Simulation summary

According to DFT-PBEsol, Ag2 Au1 Cu3 Zn8 (space group Pm) (remark: doubtful: the cells may differ in a second way, such as a distortion that only some of them made, so their differences needn't come from the stated change) has an Au2AgZn4–Cu2AgZn4 mixing energy (R-3m endmembers as reference) of 13.05 meV atom⁻¹.
According to r2SCAN+rVV10, Mn1 Mo1 V2 (space group Pmma) has a volume of 13 Å^3/atom.
According to DFT-PBEsol, neutral interstitial oxygen in Al1 Ga4 Mn1 (space group I4/mcm) (24-atom simulation cell, with respect to the elemental phases) has a formation energy E_f of -2.0 eV.
At the AM05 level, a neutral copper monovacancy in Al1 Cu1 Ti2 (space group Pmmm) (32-site supercell) shows an electronic DOS in a window of about ±0.4 eV centered on the Fermi energy of 0.967 states/eV per atom.
According to PET-OMat-S (machine-learned potential), Ge6 S1 Se3 Sn2 Te4 (space group Pm) has a volume of 27 Å^3/atom.
At the HISS level, a (101) film of PtTe (about 14 Å thick, with S for the outermost Te) shows a theoretical lowest direct bandgap of 1.622 eV.
At the MS2 level, Ga1 Ru2 V1 (space group P42/mmc) (remark: doubtful: it includes the strain energy of another functional's geometry) shows a ΔH_f of -0.5 eV/atom.
At the vdW-DF-cx level, a (110) film of NiFe (about 9 Å thick ({100} on the underlying cubic axes), with Ru for the outermost Fe) shows a work function of 4.8 eV.
Measurements on Cd1 O1 (Fm-3m) find a mean surface energy of 0.5 J/m² (rough surface enthalpy from heat of dissolution of powder, heat of solution calorimetry). At the DFT-r2SCAN level, the Cd1 O1 (0001) surface (space group P63/m) (thickness t = 7.4 Å) shows a surface energy γ of 0.7 J/m^2.
At the DFT-PBEsol level, the Ag1 Au2 Ca4 Pd1 (11-20) surface (space group R-3m) (thickness t = 7.6 Å) (remark: doubtful) shows an electronic DOS in a window of about ±0.2 eV centered on the Fermi energy of 0.520 states/eV per atom.
According to DFT-HSE06, a neutral nitrogen monovacancy (next to 6 Ti) in Hf1 In1 N1 Ti1 (space group P-3m1) (32-atom simulation cell, with respect to the elemental phases) (remark: doubtful: it includes the strain energy of another functional's geometry) has a formation energy E_f of 4.6 eV.
According to r2SCAN+rVV10, the CsCl-type FeSi (110) surface (thickness t = 9.7 Å) has an electronic DOS in a window of about ±0.2 eV centered on the Fermi energy of 0.362 states/eV per atom.
At the DFT-HSE06 level, the As3 Cd2 K1 Zn2 (11-20) surface (space group R-3m) (thickness t = 6.3 Å) shows an avg. NN distance r_NN of 2.625 Å, a film thickness t from the outermost nuclear positions of 4.906 Å and a shortest interatomic distance of 2.370 Å.
At the DFT-HSE06 level, the Ba1 Ge1 Ir1 (100) surface (space group P4/nmm) (thickness t = 8.4 Å) (remark: doubtful) shows an electronic DOS in a window of about ±0.2 eV centered on the Fermi energy of 0.344 states/eV per atom.
Measurements on undoped Li2 O1 (Fm-3m) find an optical gap of 6.6 eV (optical absorption). According to DFT-HSE06, a substitutional hydrogen impurity at the oxygen site in Li2 O1 (space group Fm-3m) (sublattice concentration 1/16) has a theoretical max. energy gap near E_F of 6.277 eV, a theoretical energy gap between occupied and unoccupied states of 0.000 eV, a total magnetic moment per cell of 1 Bohr magnetons and a largest local magnetic moment (spin contribution) of 0.011 Bohr magnetons.
According to DFT-r2SCAN, the Au1 Zn2 Zr1 (110) surface (space group F-43m) (thickness t = 6.8 Å) has an electronic DOS in a window of about ±0.2 eV centered on the Fermi energy of 0.586 states/eV per atom.